DFT results

## AlB2-type NbB2 (space group P6/mmm), +6.75% shear strain between [1-100] and [11-20]
DFT-HSE06 results
theoretical band gap: 0.00 eV
observed: unstrained NbB2 (P6/mmm): band gap = 0 eV (a metal, no gap)

## zinc indium selenide (space group R3m), +3% biaxial strain in (0001), no Poisson relaxation
HSE06+D3 results
theoretical band gap: 0.66 eV
observed: unstrained ZnIn2Se4 (phase not stated): band gap = 1.82 eV (single crystal, photoelectric measurements)

## NbSn2SSe5 (space group P3m1), at 3 GPa
DFT (LDA) results
theoretical band gap: 0.00 eV

## Nb2MnSe4 (space group C2/m), no spin
AM05 results
theoretical band gap: 0.00 eV

## Al<sub>8</sub>NiCoRh<sub>6</sub> (space group I4/mmm), +3% (001) biaxial strain
DFT-HSE06 results
theoretical band gap: 0.00 eV

## C<sub>10</sub>H<sub>12</sub>N<sub>2</sub> (space group P2<sub>1</sub>/c), at p = 1 GPa
GW (G0W0 from r²SCAN) results
theoretical band gap: 6.30 eV

## gallium antimonide (space group Pa-3), +0.8% (111) biaxial strain
MS1 results
theoretical band gap: 0.00 eV
observed: unstrained GaSb (zincblende, F-43m): band gap = 0.81 eV (4 K)

## ZnAl2O4 spinel (space group Fd-3m)
DFT-HSE06 results
theoretical band gap: 5.93 eV

## Pd<sub>3</sub>Ni<sub>2</sub>Rh<sub>4</sub> (space group Immm)
DFT-PBEsol results
theoretical band gap: 0.00 eV

## Hg<sub>3</sub>PbTe<sub>4</sub> (space group I-42m)
DFT-HSE06 results
theoretical band gap: 0.86 eV

## GeSi<sub>13</sub> (space group Cm), at p = 0.5 GPa
DFT (LDA) results
theoretical band gap: 0.50 eV

## CsMg4SbAs2 (space group P4/mmm), -1% biaxial strain in the (100) plane
DSH results
theoretical band gap: 1.76 eV

## chalcopyrite silver indium selenide, +0.5% (110) biaxial strain
DFT-HSE06 results
theoretical band gap: 0.98 eV
observed: unstrained AgInSe2 (I-42d): band gap = 1.18 eV

## GaTiIr<sub>2</sub> (space group Fm-3m), keeping the Ir<sub>2</sub>ZnGa lattice
DFT-HSE06 results
theoretical band gap: 0.00 eV

## Ga2Se2Te (space group I41md), -0.5% biaxial strain in the (100) plane
DFT-HSE06 results
theoretical band gap: 2.62 eV

## Ga<sub>3</sub>AlTe<sub>3</sub>Se (space group Cm), +0.5% (001) biaxial strain
HSE06+D3 results
theoretical band gap: 1.39 eV

## Ag4ZrTe4 (space group I-42m)
DFT-r2SCAN results
theoretical band gap: 1.75 eV

## Ge<sub>2</sub>Ga<sub>2</sub>S<sub>5</sub> (space group P-3m1)
HSE03 results
theoretical band gap: 0.00 eV

## Ge4Si5C3 (space group Pm), at 4 GPa
DFT-HSE06 results
theoretical band gap: 0.00 eV

## CuAu-type IrNb
HSEsol results
theoretical band gap: 0.00 eV
observed: IrNb (phase not stated): band gap = 0 eV (a metal, no gap)

## InNi<sub>2</sub> (space group Pnma)
WC results
theoretical band gap: 0.00 eV

## Ga3AsTe3 (space group R3m)
BEEF-vdW results
remark: doubtful: it relaxed to a cell whose proportions differ from the given one's by over 8%
theoretical band gap: 0.26 eV

## Sn2S3Se (space group P3m1), +3% biaxial strain in the (0001) plane
r²SCAN+D3(BJ) results
theoretical band gap: 1.05 eV

## tetragonal LaVO4 (space group I41/amd), +2.25% biaxial strain in the (001) plane, other dimensions held
DFT-HSE06 results
theoretical band gap: 4.66 eV
observed: unstrained LaVO4 (monoclinic monazite, P21/c): band gap = 3.5 eV (powder)

## Sb<sub>2</sub>S<sub>2</sub>Se (space group Immm)
r²SCAN0 results
remark: doubtful
theoretical band gap: 0.80 eV
observed: Sb2S2Se (alloy, Pnma): band gap = 1.42 eV (film, optical transmission)

## vacancy-ordered double perovskite Cs2PtBr6 (space group Fm-3m)
M06-HF results
theoretical band gap: 7.06 eV
observed: optical gap = 1.88 eV (powder)

## Cu<sub>6</sub>GdLaCa (space group P6/mmm)
HISS results
theoretical band gap: 0.00 eV

## Li9NO3 (space group Pm-3m)
HLE16 results
theoretical band gap: 4.17 eV

## cubic hafnium(IV) nitride (space group I-43d), +3% biaxial strain in (110), no Poisson relaxation
GW (G0W0 from PBEsol) results
theoretical band gap: 1.73 eV
observed: unstrained Hf3N4 (cubic (c-Hf3N4), I-43d): band gap = 1.8 eV

## NaInGeS4 (space group I-4)
DFT-HSE06 results
theoretical band gap: 3.69 eV

## C<sub>10</sub>H<sub>14</sub>O<sub>4</sub>Pt (space group P-1)
HISS results
theoretical band gap: 4.10 eV

## GaRhV<sub>3</sub>Te<sub>8</sub> (space group R3m)
DFT-HSE06 results
theoretical band gap: 0.00 eV